DFT results

LuSc(BO3)2 (P2/c)
functional: DD-r2SCANH with spin-orbit coupling
calculated band gap: 7.90 eV

SnS₂ (R3̄m)
functional: HSE06
calculated band gap: 2.26 eV
experiment: SnS2 (2H): band gap 2.18 eV

BaGa₂SiSe₆ (P1)
functional: HSE06
calculated band gap: 3.15 eV
experiment: BaGa2SiSe6 (alloy, R3): band gap 2.88 eV

Na₂TiO₃ (C2/c)
functional: HSE06
calculated band gap: 5.21 eV

LiNbO3-type ZnSnO₃ (R3c)
functional: HSE06
calculated band gap: 3.15 eV
experiment: band gap 3.4 eV

SrMgZn4P4 (C2/m)
functional: PBEsol
calculated band gap: 0.48 eV

Rb₇Au₃W₂O₈ (Cm)
functional: r2SCAN+rVV10
calculated band gap: 2.88 eV

Ba₃H₂TeI₂ (I4mm)
functional: HSE06
calculated band gap: 2.44 eV